crystal & symmetry & case & functional & remark & result & expt. \\
\hline
HfWN2 & P4/mmm & on the lattice of HfNbN2 & DFT-PBE & - & avg. NN distance r$_{NN}$ 2.238 Å; mean distance between the tungsten site and the 6 closest atoms 2.239 Å & - \\
K$_2$NaFe$_2$F$_7$ & Ccce, No. 68 & - & PBE+U & - & formation energy from the elements -2.8 eV per atom & - \\
WVSeTe3 & P3m1 & +2.4% biaxial strain in the (0001) plane, other dimensions held & DFT (r2SCAN) & - & density of states within about 0.2 eV of the Fermi energy 0.096 states/eV per atom; spin polarization ratio near the Fermi energy 36.99 %; maximum site-projected spin moment 1.234 μB & - \\
L10 NiFe & - & - & DFT (r2SCAN) & - & magnetic moment per atom 1.7 μ_B/atom & Fe0.5Ni0.5 (alloy, Fm-3m): saturation moment per atom = 1.65 μB (magnetisation) \\
Sc$_5$GaN$_6$ & C2/m, No. 12 & cell parameters taken from Sc$_5$InN$_6$ & r2SCAN+rVV10 & - & calculated direct band gap 0.917 eV & - \\
Mn$_4$Co$_8$AlSi$_3$ & R$\bar{3}$m, No. 166 & - & DFT-PBE & - & volume per atom 11 Å³/atom & - \\
BaCuGaP$_2$ & I$\bar{4}$m2, No. 119 & +1% axial strain in the [100] direction & DFT-PBE & doubtful & density of states within about 0.2 eV of the Fermi energy 0.107 states/eV per atom & - \\
Ba$_2$ZnBi$_2$ & Ibam, No. 72 & ε$_{biax}$ = +3% in the (010) plane & DFT-PBE & - & volume per atom 40 Å³/atom & unstrained Ba2ZnBi2 (Ibam): volume = 36.96 Å³/atom (200 K, diffraction) \\
Cd4S3Se & P3m1 & at 2 GPa & HSE06@PBE & - & calculated direct band gap 1.642 eV & - \\
Sb$_6$TeSe$_5$ & P3m1, No. 156 & - & r2SCAN+rVV10 & doubtful: it includes the strain energy of another functional's geometry & formation energy from the elements -0.2 eV per atom & - \\
ScZnInO$_4$ & R3m, No. 160 & ε$_{biax}$ = +0.75% in the (11$\bar{2}$0) plane & mBJ & - & calculated direct band gap 3.294 eV & - \\
LaYAl$_2$O$_6$ & R32, No. 155 & +1.2% axial strain in the [11$\bar{2}$0] direction & vdW-DF-cx & doubtful: the cells may differ in a second way, such as a distortion that only some of them made, so their differences needn't come from the stated change & m$_e$* 1.02 m_e & - \\